1. Rb<sub>3</sub>SrHg<sub>2</sub>F<sub>9</sub> (P-3m1): DFT-r2SCAN cell volume per atom 20 Å^3/atom
2. LaMn<sub>3</sub>Ga<sub>4</sub>O<sub>12</sub> (Im-3): r2SCAN+U cell volume per atom 10 Å^3/atom
3. Mn<sub>9</sub>Fe<sub>4</sub>Ga<sub>11</sub> (Cmmm): DFT-r2SCAN cell volume per atom 14 Å^3/atom
4. SrFeAl<sub>9</sub> (P6<sub>3</sub>/mmc): DFT-r2SCAN cell volume per atom 18 Å^3/atom
5. Mg<sub>3</sub>Rh<sub>3</sub>As (R-3m): DFT-r2SCAN cell volume per atom 16 Å^3/atom
6. La<sub>4</sub>Pd<sub>3</sub>Zn (Pmm2): DFT-r2SCAN cell volume per atom 26 Å^3/atom
7. La5Au3 (C2/m): DFT-r2SCAN cell volume per atom 30 Å^3/atom
8. Cs<sub>2</sub>CaHgSb<sub>2</sub> (Ibam): r2SCAN+rVV10 cell volume per atom 39 Å^3/atom
9. Na<sub>4</sub>Ba<sub>3</sub>As<sub>4</sub> (Immm): r2SCAN+rVV10 cell volume per atom 28 Å^3/atom
10. CsBeP (C2/m): r2SCAN+rVV10 cell volume per atom 27 Å^3/atom
11. Ca<sub>2</sub>SiO<sub>4</sub> (P2<sub>1</sub>/m): DFT-r2SCAN cell volume per atom 13 Å^3/atom [experimental value: Ca2SiO4 (P21/c): volume = 12.32 Å³/atom (diffraction)]
12. Ba<sub>2</sub>GdSbO<sub>6</sub> (R-3): DFT-r2SCAN cell volume per atom 15 Å^3/atom